crystal	space group	case	theory	remark	result	experiment
Ge	-	-	revPBE	-	V/N 24 Å^3/atom	volume 22.64 Å³/atom (298 K, diffraction)
GeBi$_4$Te$_7$	P$\bar{3}$m1, trigonal	sheared by +2.25% between the [1$\bar{1}$00] and [0001] axes	GFN1-xTB (tight binding)	-	ΔE vs. the undeformed cell 1.691 meV atom⁻¹; shearing stress (τ) 0.932 GPa	-
NbTi$_4$N$_5$	C2/m, monoclinic	-2% [100] uniaxial strain	r2SCAN	-	calculated energy gap 0.0 eV	-
Fe$_4$RuPd	Cmme, orthorhombic	-	WC	-	net spin moment 1.4 μB per atom	-
In$_2$CuCo	P$\bar{6}$m2, hexagonal	at a pressure of 3 GPa	revPBE	-	DOS within ~0.2 eV of E$_F$ 0.650 states/eV per atom; spin polarization P close to the Fermi level -25.38 %; maximum local spin moment 0.903 μ_B	-
HfTaNb2C4	C2/m	-1% biaxial strain in the (001) plane	MACE-MPA-0 (machine-learned potential)	-	ΔE vs. the undeformed cell 5.046 meV atom⁻¹; mean in-plane stress (negative in compression) -7.073 GPa	-
VPd2Pb	Fm-3m	-	revPBE	not the ground state	DOS within ~0.2 eV of E$_F$ 1.030 states/eV per atom; avg. Fermi velocity v$_F$ 2.907 10⁵ m/s; spin polarization P close to the Fermi level 56.39 %; maximum local spin moment 2.488 μ_B	-
ZnHgS$_2$	P3m1, trigonal	biaxially strained by +2% in the (11$\bar{2}$0) plane, cell otherwise fixed	PBEsol	doubtful: the gap is so narrow that the bands may be inverted	effective mass of electrons 0.05 mₑ	-
Pt$_3$PdCo$_3$	R3, rhombohedral	cell parameters taken from Co$_3$PdNi$_3$	revPBE	-	calculated energy gap 0.0 eV	-
OsSe$_2$	Pnnm, orthorhombic	cell parameters taken from FeSe$_2$	GW (G0W0 from PBE)	-	calculated minimum direct band gap 1.273 eV	-
NbTa$_3$C$_4$	I4/mmm, tetragonal	-2.25% [100] uniaxial strain	PBEsol	-	lattice constant c 8.922 Å; mass density 13.17 g cm⁻³; average nearest-neighbor distance 2.170 Å; minimum first-shell coordination distance d$_{min}$ of Nb 2.170 Å; maximum first-shell bond length around niobium 2.242 Å; average Poisson strain 0.285 %	-
CdZn$_3$Mg$_2$O$_6$	Cm, monoclinic	-	vdW-DF-cx	-	calculated energy gap 1.3 eV	-
TaVH	Cm	-	PBEsol	-	DOS within ~0.2 eV of E$_F$ 0.623 states/eV per atom; avg. Fermi velocity v$_F$ 4.443 10⁵ m/s	-
ZnSnS$_2$	R3m, rhombohedral	biaxially strained by +2.4% in the (0001) plane	rev-vdW-DF2	-	V/N 25 Å^3/atom	-
AlCuCaSb$_2$	P3m1, trigonal	-	PBEsol	-	DOS within ~0.2 eV of E$_F$ 0.111 states/eV per atom	-
Ni$_2$Pt$_2$GeSi$_3$	Pm, monoclinic	-	PET-OMat-S (machine-learned potential)	without LO-TO splitting	maximum zone-center phonon frequency (no LO-TO splitting) 387 cm-1	-
Ti$_2$SrBaO$_6$	Fm$\bar{3}$m, cubic	+1.5% [111] uniaxial strain	PBEsol	-	V/N 12 Å^3/atom	-
W$_5$TaCN$_5$	P3m1, trigonal	-	r²SCAN+rVV10	-	DOS within ~0.4 eV of E$_F$ 0.367 states/eV per atom	-
VSSe	P$\bar{6}$m2, hexagonal	biaxially strained by +2% in the (0001) plane	PBE	-	net spin moment 0.2 μB per atom	-
LuCoFeO4	R3m	-	PET-OMat-S (machine-learned potential)	-	bulk modulus B$_0$ 150 GPa	-
W$_3$MoS$_2$Se$_6$	-	two-dimensional crystal, in-plane ε$_{xx}$ = ε$_{yy}$ = -1.5%	PET-OMat-S (machine-learned potential)	-	ΔE vs. the undeformed cell 6.189 meV atom⁻¹; mean in-plane stress (σ$_{xx}$ + σ$_{yy}$)/2 (negative in compression) -2.173 N/m	-
PtRu$_2$	P$\bar{6}$2m, hexagonal	-	TPSS	-	DOS within ~0.2 eV of E$_F$ 1.176 states/eV per atom	-
CdS	P3221	on the lattice of HgS	HSE06@PBE	-	calculated energy gap 1.2 eV	unstrained CdS (wurtzite, zincblende): band gap 2.42 eV (300 K, direct)
ZrLi$_2$N$_2$	P$\bar{3}$m1, trigonal	+3% [11$\bar{2}$0] uniaxial strain	HSE06@PBE	-	calculated energy gap 2.9 eV	-